First-principles data

HSE gives ordered Ba₀.₅Ca₀.₅ZnGe (P3̄m1) a computed bandgap energy of 0.00 eV.
GGA-PBEsol gives ordered Mg₀.₂₅Hg₀.₇₅Te (P4̄3m) a mean atomic volume of 34.3 Å3/atom.
GGA-PBEsol gives Y4RuNi3 (P4/mmm) an elastic tensor component C33 of 160.8 GPa, an elastic tensor component C44 of 37.48 GPa, a polycrystalline Poisson's ratio ν (Hill average) of 0.312, a longitudinal acoustic velocity (polycrystalline average) of 4.716 km s⁻¹, a S-wave velocity of the polycrystalline material of 2.463 km s⁻¹ and a Debye characteristic temperature from elastic data of 309.4 K.
HSE predicts that Pt6AuBi (Fm-3m) has a ΔEf of -0.08 eV/atom.
BEEF-vdW gives the sodium zinc fluoride Na₃ZnF₆ (R3) a mean atomic volume of 13.9 Å3/atom.
r²SCAN predicts that Ga₃Sb₂As (P1̄) has a D_calc of 5.417 g cm⁻³, an average nearest-neighbor distance ⟨dNN⟩ of 2.529 Å, an a of 7.329 Å, a b-axis lattice constant of 7.329 Å, a lattice parameter c of 7.365 Å and a mean bond length at the Sb site for 4-fold coordination of 2.680 Å.
OFR2 predicts that ordered Mg₀.₂₅Zn₀.₇₅S (P4̄3m) (-4.5% biaxial strain in the (001) plane, other dimensions held) has a ΔE vs. the undeformed cell of 45.83 meV/atom and an average of the two in-plane principal stresses (tension taken as positive) of -8.758 GPa.
LDA predicts that ordered MgP₀.₅Sb₁.₅ (Cmc2₁) has a mean atomic volume of 30.3 Å3/atom.
rev-vdW-DF2 gives NbRuSi (P-6m2) a ΔEf of -0.50 eV/atom.
r²SCAN predicts that ordered In₀.₄Al₀.₆Sb (R3m) has a lowest zone-center optical phonon frequency (negative if imaginary) of 29.31 cm^-1, a Tr(κL)/3 at 300 K of 16.32 W/(m K), a lattice thermal conductivity κ⊥ (normal to c) at 300 K of 19.24 W/(m K) and a lattice thermal conductivity (κxx + κyy + κzz)/3 at 300 K with one isotope per element of 16.57 W/(m K).
BLYP predicts that the strontium bismuth oxide SrBi₂O₆ (P3̄1m) has a mean atomic volume of 17.4 Å3/atom. Measurements on it find a volume of 15.77 Å³/atom (diffraction).
GGA-PBEsol predicts that ordered MgSe₀.₆₂₅S₀.₃₇₅ (I4/mmm) has a maximum zone-centre vibrational frequency of the computational cell of 354.4 cm^-1 and an energy of mixing ΔE_mix (reference states: MgS and MgSe, both in space group Fm3̄m) of 17.88 meV/atom.